trigonal YYbAl2O6 [P-3m1, No. 164], +3.6% shear deformation between [1-100] and [0001]; PBE0 (remark: 4f levels left out); theoretical smallest direct gap: 6.459 eV
cubic diamond (carbon); PBEsol0; theoretical smallest direct gap: 7.672 eV; vs observed: smallest direct gap = 7.4 eV (diamond, 300 K)
rhombohedral ordered MgSn0.5Si0.5O3 [R3, No. 146], under biaxial strain of +1.5% in the (10-10) plane; DFT-PBE; mean atomic volume: 11 A^3/atom
hexagonal LaOs3Pb2 [P6/mmm, No. 191], under 3 GPa; DFT-PBEsol; a: 5.691 Å; length of lattice vector c: 4.320 Å; ρ: 15.40 g cm⁻³; mean distance to the closest neighbouring atom: 2.809 Å; average of the 8 shortest interatomic distances from the Os site: 2.780 Å
hexagonal HfN (hafnium mononitride) [P6_3/mmc, No. 194]; DFT-r2SCAN; DOS(E_F): 0.262 states/eV per atom
orthorhombic ZrTaC2 [Pmm2, No. 25]; WC; density of states within about 0.2 eV of the Fermi energy: 0.682 states/eV per atom; mean magnitude of the group velocity on the Fermi surface: 3.127 10⁵ m/s
wüstite (ferrous oxide); DFT-r2SCAN; mean atomic volume: 10 A^3/atom; vs observed: volume = 10.12 Å³/atom (298 K, diffraction)
SiO2 [I41/amd]; vdW-DF; mean atomic volume: 9 A^3/atom; vs observed: SiO2 (P3121): volume = 12.58 Å³/atom (diffraction)
tetragonal ordered Cs0.5Rb0.5PbI3 [P4/mmm, No. 123]; PBE0; theoretical bandgap: 2.6 eV
tetragonal ordered Mo0.5W0.5O3 [P4/mmm, No. 123], under biaxial strain of +1.5% in the (001) plane; DFT (LDA) (remark: without LO-TO splitting); highest Γ-point phonon frequency: 954 cm^-1
trigonal VMoN2 [P-3m1, No. 164], under biaxial strain of +1.5% in the (0001) plane; CHGNet 0.3.0 (machine-learned potential); lowest optical phonon frequency at Γ (imaginary shown as negative): 56.36 cm^-1
V2S5 [Pbam], at 1.5 GPa; DFT-PBE; mean atomic volume: 22 A^3/atom
tetragonal Ag2CdGeSe4 [I-42m, No. 121]; DFT-PBE; Voigt–Reuss–Hill shear modulus: 14.57 GPa; Young's modulus (Voigt–Reuss–Hill average): 39.58 GPa; elastic constant C11: 58.08 GPa; elastic constant C12: 40.74 GPa; elastic constant C13: 40.58 GPa; elastic constant C33: 59.18 GPa
MgPbO2, sheet; HSE06@PBE (remark: doubtful); electron affinity: 1.8 eV
GeSi2O6 [C222], +3.6% biaxial strain in the (100) plane; DFT-PBEsol (remark: doubtful); direction-averaged hole mass m_h (harmonic mean): 2.598 mₑ
Sr3GeS [P3m1], +3% biaxial strain in the (0001) plane; DFT-PBEsol; ΔE vs. the undeformed cell: 9.228 meV per atom; average in-plane normal stress (+ tensile, − compressive): 1.638 GPa
Mg7ZnSe8 [Cmmm]; DFT-PBEsol; lowest optical phonon frequency at Γ (imaginary shown as negative): 58.83 cm^-1
TiSi2O6 [C2]; rev-vdW-DF2 (remark: doubtful); direction-averaged hole mass m_h (harmonic mean): 2.943 mₑ
tetragonal ordered W0.75Mo0.25O3 [P4/mmm, No. 123]; DFT-r2SCAN; a: 7.609 Å; length of lattice vector c: 3.804 Å; ρ: 6.329 g cm⁻³; mean distance to the closest neighbouring atom: 1.901 Å; min. W–1NN distance: 1.902 Å; longest W–neighbour distance in the first coordination sphere: 1.907 Å
Cu2ZnSnS4 [I-4]; DFT (LDA); ΔE_f: -0.6 eV per atom; vs observed: formation enthalpy = -0.6058 eV/atom
trigonal CrMoN2 [P-3m1, No. 164], P-3m1-type order, 12% pairs of dissimilar atoms; MACE-MPA-0 (machine-learned potential); ΔE_f: -0.4 eV per atom
cubic Cu2S (cuprous sulfide) [Pn-3m, No. 224]; PET-OMAD-S (machine-learned potential); mean atomic volume: 19 A^3/atom; vs observed: Cu2S (P43212): volume = 15.02 Å³/atom (diffraction)
orthorhombic SbBr4 [Cmmm, No. 65], cell parameters taken from SbI4; PBEsol+D3(BJ); density of states within about 0.4 eV of the Fermi energy: 0.636 states/eV per atom
rhombohedral ordered MgS0.8Se0.2 [R3m, No. 160]; PET-OMat-S (machine-learned potential); elastic constant C44: 15.57 GPa